Computed values

As measured, undoped LiTaO3 (R3c) has a band gap of 4.8 eV (powder, UV-vis diffuse reflectance). At the HSE06 level, the Bi_Li defect in ferroelectric LiTaO3 (doped with 12.5% bismuth) (remark: doubtful: the moment doesn't fit the electron count, so bands are partly filled on this k-mesh) shows a calculated largest energy gap near the Fermi level of 4.027 eV, a calculated E_gap (HOMO-LUMO) of 0.000 eV, a net magnetic moment of the simulation cell (spin only) of 0.750 μ_B and a maximum spin magnetic moment on a single atom of 0.150 μ_B. According to r2SCAN, trigonal TiVN (P3m1, trigonal) has a mean atomic volume of 11.3 Å³ per atom.